Simulation summary

G0W0 from r2SCAN gives RbTaNb2O8 in P1, triclinic a calculated G0W0 band gap of 4.01 eV.
G0W0 from r2SCAN gives NaPtAsS2 in Pca2_1, orthorhombic (against: InP) a calculated G0W0 band gap of 2.38 eV.
G0W0 from r2SCAN gives LiGeSeS in P2_1/c, monoclinic (against: water) a calculated G0W0 band gap of 3.00 eV.
G0W0 from r2SCAN gives TlGeAsO6 in P2/m a calculated G0W0 band gap of 2.73 eV.
G0W0 from r2SCAN predicts that KAl5O2N4 in I-4m2 has a calculated G0W0 band gap of 6.10 eV.
Experimentally, BiOBr (P4/nmm) has an optical gap of 2.63 eV (powder, undoped solvothermal microspheres). G0W0 from r2SCAN predicts that tetragonal bismuthyl bromide has a calculated G0W0 band gap of 3.57 eV.
G0W0 from r2SCAN gives Lu2TiO5 in Cmcm, orthorhombic a calculated G0W0 band gap of 5.36 eV.
G0W0 from r2SCAN predicts that magnesium carbodiimide in R-3m, rhombohedral has a calculated G0W0 band gap of 6.75 eV.
Experiment gives Mg0.5Zn0.5O (alloy) a band gap of 4.5 eV (film). G0W0 from r2SCAN predicts that ordered Mg0.5Zn0.5O in Pmc2_1, orthorhombic (atoms: as cut) has a calculated G0W0 band gap of 4.74 eV.
G0W0 from r2SCAN gives Ba3Sr(O2)4 in P2/c a calculated G0W0 band gap of 4.97 eV.
G0W0 from r2SCAN predicts that PbP2O7 in P-1, triclinic has a calculated G0W0 band gap of 5.04 eV.
G0W0 from r2SCAN predicts that rock-salt barium monotelluride in Fm-3m, cubic has a calculated G0W0 band gap of 3.03 eV.
G0W0 from r2SCAN gives RbGa2Al5O2N6 in Cmc2_1, orthorhombic a calculated G0W0 band gap of 5.15 eV.
G0W0 from r2SCAN predicts that Cd4(SH)S3Cl in P21/m has a calculated G0W0 band gap of 2.95 eV.
G0W0 from r2SCAN predicts that Na3Pr2YO6 in C2/c, monoclinic (remark: 4f levels left out) has a calculated G0W0 band gap of 6.23 eV.
G0W0 from r2SCAN gives TlBi4V5W4O32 in P1, triclinic a calculated G0W0 band gap of 2.38 eV.
G0W0 from r2SCAN gives Cs3AuI2 in Amm2, orthorhombic a calculated G0W0 band gap of 4.36 eV.
Experiment gives Y2SiO5 (C2/c) an optical gap of 6.69 eV (8 K). G0W0 from r2SCAN gives X1-yttrium monosilicate a calculated G0W0 band gap of 7.54 eV.
G0W0 from r2SCAN predicts that ordered BaHf0.25Ti0.75O3 in I4mm, tetragonal has a calculated G0W0 band gap of 3.87 eV.
G0W0 from r2SCAN gives Rb3Al2AsSe3 in Pnma, orthorhombic a calculated G0W0 band gap of 3.29 eV.
Experimentally, Ga2O3 (β, C2/m) has a band gap of 4.85 eV (approximate). G0W0 from r2SCAN gives Ga2O3 in P-3m1 a calculated G0W0 band gap of 2.61 eV.
G0W0 from r2SCAN gives BiSc2SbO8 in Cm, monoclinic a calculated G0W0 band gap of 2.22 eV.
G0W0 from r2SCAN gives InO(NO3) in Aem2, orthorhombic a calculated G0W0 band gap of 4.46 eV.
G0W0 from r2SCAN gives Dy11Y5O24 in P1, triclinic (remark: 4f levels left out) a calculated G0W0 band gap of 6.11 eV.
G0W0 from r2SCAN predicts that Li6Nb5WOF35 in P1 has a calculated G0W0 band gap of 5.15 eV.
G0W0 from r2SCAN gives Pr2VO4(AsO4) in I-4m2 (remark: 4f levels left out) a calculated G0W0 band gap of 6.03 eV.
G0W0 from r2SCAN gives Cs3BS3 in P2_1/c, monoclinic a calculated G0W0 band gap of 4.61 eV.
G0W0 from r2SCAN predicts that Rb3MgScHfO6 in P-6c2, hexagonal has a calculated G0W0 band gap of 6.49 eV.
G0W0 from r2SCAN gives KBa2PCl2 in P6_3mc, hexagonal a calculated G0W0 band gap of 2.75 eV.
G0W0 from r2SCAN gives K4Na14Ba9O18 in P4mm a calculated G0W0 band gap of 3.89 eV.
G0W0 from r2SCAN gives Li2TlCa4InO8 in P2, monoclinic a calculated G0W0 band gap of 3.77 eV.
When LaAlO3 (perovskite, R-3c) is measured, the band gap is 5.6 eV. G0W0 from r2SCAN gives cubic lanthanum aluminum oxide in Pm-3m, cubic a calculated G0W0 band gap of 5.35 eV.